Formula	Space group	System	Functional	Remark	Result	expt.
orthorhombic KLaCrO₄	Cmmm	spins alternating (001) planes	DFT-PBE	-	magnetic moment 0.1 μB per atom	-
monoclinic ordered Co₂Ge₀.₂₅Si₀.₇₅	Pm	-	RPBE	doubtful: it includes the strain energy of another functional's geometry	formation energy -0.3 eV per atom	-
monoclinic Lu₂V₃Ge₄	P2₁/c	-	DFT-PBE	-	formation energy -0.6 eV per atom	-
half-Heusler TiCoSb	F-43m	at 4 GPa	rev-vdW-DF2	without LO-TO splitting	highest zone-center phonon 265 cm⁻¹	TiCoSb (half-Heusler, F-43m) at ambient pressure: highest zone-centre phonon = 264 cm⁻¹ (300 K, Raman spectroscopy)
orthorhombic MoNb₂N₃	Immm	-	MACE-MPA-0 (machine-learned potential)	-	volume 11 Å³ per atom	-
tetragonal TaV₄Si₃	I4/mcm	-	PET-OMAD-S (machine-learned potential)	-	volume 13 Å³ per atom	-
orthorhombic Cu₃VSe₂S₂	Cmm2	-1.2% biaxial strain in the (010) plane	DFT-PBE	doubtful	electron effective mass 1.55 electron masses	-
PbTiO3	Amm2	+2% biaxial strain in the (001) plane	DFT-PBE	-	longest distance from Ti to its first shell of neighbours 2.019 Å; strain normal to the (001) plane -1.226 %	-
Ga₂Te₂ClI	-	ultrathin sheet, +1.5% biaxial strain in its plane	DFT-PBEsol	doubtful: the k-points may have missed a band edge, or a crossing of bands	electron effective mass 0.32 electron masses	-
orthorhombic TaNb₂P₃	Immm	-	DFT-PBE	-	formation energy -0.6 eV per atom	-
B2 HgMn	-	-	DFT-PBE	-	density of states within about 0.4 eV of the Fermi level 0.587 states/eV per atom; largest spin moment on one atom 3.564 μB	ordered moment = 3.7 μB (powder, for Mn, neutron diffraction)
tetragonal La₂AgInSb₄	P-4m2	at 3 GPa	DFT-PBEsol	-	density of states within about 0.2 eV of the Fermi level 0.457 states/eV per atom	-